Calculated properties

[HSE06+D3(BJ)] NdTe₃ (space group Cmcm, #63), ultrathin sheet, 2 monolayers: largest spin moment on one atom = 2.876 μB
[r²SCAN+rVV10] ScCo (space group Pm-3m, #221) (remark: doubtful: the moment doesn't fit the electron count, so bands are partly filled on this k-mesh): largest spin moment on one atom = 1.021 μB
[r²SCAN+rVV10] MnS2 (space group R-3m), sheet, 2 layers: largest spin moment on one atom = 3.104 μB, orbital moment of the most magnetic element = 0.003 μB
[hybrid DFT (HSE06)] NiTeO₄ (space group Imma, #74) (remark: not the ground state): largest spin moment on one atom = 1.735 μB
[HLE16] Ba₃UAgS₆ (space group R-3c, #167): largest spin moment on one atom = 1.941 μB
[DFT (r2SCAN)] La₃MoO₆ (space group R-3, #148), neutral Cu interstitial defect, calculated in a cell of 40 atoms (remark: not the ground state): largest spin moment on one atom = 1.959 μB
[PBEsol+SOC] MgCe₂Cu₂ (space group P4/mbm, #127), Ca replacing Mg, 1 of 6 replaced: largest spin moment on one atom = 0.130 μB, largest orbital moment on one atom, in size = 0.092 μB
[WC] wolframite-type NiMoO4 (space group P2/c) (remark: not the ground state): largest spin moment on one atom = 1.500 μB [measured: NiMoO4 (C2/m): ordered moment = 1.62 μB (for Ni, 1.5 K, neutron powder diffraction)]
[r²SCAN+rVV10] Ca₂Mn₃O₈ (space group C2/m, #12) (remark: not the ground state): largest spin moment on one atom = 2.656 μB [measured: ordered moment = 2 μB (for Mn, 4 K, neutron powder diffraction)]
[HSEsol] Co2V2O7 (space group C2/m): largest spin moment on one atom = 2.692 μB
[WC] Cd₁₁RuTe₁₂ (space group C2, #5): largest spin moment on one atom = 1.294 μB
[hybrid DFT (HSE06)] MnTe2S6 (space group C2/m): largest spin moment on one atom = 3.428 μB
[hybrid DFT (HSE06)] cubic BaFeO₃, Ge replacing Fe, 1 of 7 replaced (remark: doubtful: the result may have an error that comes from the set-up or the analysis): largest spin moment on one atom = 3.499 μB
[DFT (r2SCAN)] MgCr₃VS₈ (space group R3m, #160): largest spin moment on one atom = 2.960 μB
[DFT (r2SCAN)] CrPO₅ (space group Cc, #9): largest spin moment on one atom = 0.884 μB
[DFT (r2SCAN)] Ti₃Sn (space group Pm-3m, #221), Mn replacing Ti, 1 of 24 replaced: largest spin moment on one atom = 3.968 μB
[hybrid DFT (HSE06)] Pu₄SO₃F₄ (space group I-42m, #121) (remark: doubtful: the result may have an error that comes from the set-up or the analysis): largest spin moment on one atom = 4.322 μB
[DFT (r2SCAN)] GdInO₃ (space group Pnma, #62): largest spin moment on one atom = 6.756 μB
[hybrid DFT (HSE06)] Tl₂ReCl₂Br₄ (001) surface (space group C2/m, #12), 17.7 Å thick layer (remark: not the ground state): largest spin moment on one atom = 2.099 μB
[hybrid DFT (HSE06)] Pu₂O₂S (space group P-3m1, #164): largest spin moment on one atom = 4.932 μB
[DFT (LDA)] UNI (space group P4/nmm, #129), ultrathin sheet, 2 monolayers: largest spin moment on one atom = 1.785 μB
[DFT-PBEsol] monoclinic FeAsO₄ (001) surface (space group P2₁/c, #14), 11.0 Å thick layer (remark: not the ground state): largest spin moment on one atom = 3.773 μB
[DFT (r2SCAN)] BaMgBiF (space group P4/nmm, #129), Ag replacing Mg, 1 of 8 replaced: largest spin moment on one atom = 0.112 μB
[DFT-PBEsol] Fe3Pt4Ni2 (space group C2/m), (100) surface, 11.8 Å film (remark: doubtful: the result may have an error that comes from the set-up or the analysis): largest spin moment on one atom = 3.064 μB